DFT results

[r²SCAN, harmonic] orthorhombic IrZr in Cmcm, #63: minimum optical phonon frequency at q = 0 (r2SCAN, imaginary given as negative) = 65 cm-1, max. phonon frequency at q = 0 (r2SCAN, without NAC) = 236 cm-1, lowest cell-doubling phonon frequency (r2SCAN, negative if imaginary) = 31 cm-1, frequency of the most unstable phonon mode from r2SCAN (negative, or 0 if all modes are stable) = 0 cm-1, highest frequency in the r²SCAN phonon dispersion = 270 cm-1, phonon DOS centroid (r2SCAN) = 140 cm-1
[r²SCAN+U] monoclinic O8SrV3 in C2/m, #12 (remark: not an altermagnet): spin polarisation of the current along its most favourable direction = 0.00 %, largest altermagnetic band splitting = 0.00 eV, average altermagnetic spin splitting = 0.000 eV
[r²SCAN+D4] C2F6 in C2/m: calculated density = 2.38 g/cm3, E_hull (compound itself excluded from the hull) = 69 meV/atom
[r2SCAN] cubic La3O6Y in Ia-3, #206: cell volume per atom = 17.5 Å^3/atom
[HSE06] RbNaZn3O4 in Cm: theoretical direct gap Eg^dir = 2.93 eV
[HSE06] triclinic Bi6CaO20V4 in P-1, #2: elastic modulus E at the HSE06 level = 63 GPa, modulus of rigidity (G) = 26 GPa, bulk modulus = 34 GPa, smallest directional shear modulus = 8.3 GPa, minimum of the anisotropic Poisson's ratio = -0.517
[HSE06 with independent particles, at 589 nm] tetragonal rubidium tetrafluoroaluminate in P4/mbm, #127, wavelength: 589: HSE06 refractive index at 589 nm (for photon energies below the direct gap) = 1.41, 589 nm birefringence with the HSE06 hybrid functional (if the photon energy is less than the direct gap) = 0.008
[PBEsol+DMFT at 600 K] fresnoite-type Cs2O8V3: DMFT magnetic-ion character of the band-edge states (lesser of the two edge values, 0 if there is no gap or a broad band defines it) = 17 %
[r2SCAN] triclinic Ti2O(PO4)2·2H2O in P-1, #2: theoretical direct gap Eg^dir = 3.24 eV
[r2SCAN] triclinic O6RuScSr2 in P-1, #2: highest magnetic moment on any atom = 1.54 Bohr magnetons, volume magnetization μ0M = 0.00 T, lowest energy among non-FM spin configurations, referenced to FM = -66 meV per magnetic atom [experiment: O6RuScSr2 (P21/c): ordered moment = 1.97 μB (for Ru, 3 K, neutron powder diffraction)]
[r²SCAN+rVV10] Hg2CdSe2S in Cmc21: heat of formation = -0.39 eV/atom
[r2SCAN] Ta8CN7 in Fm-3m: bulk modulus B = 343 GPa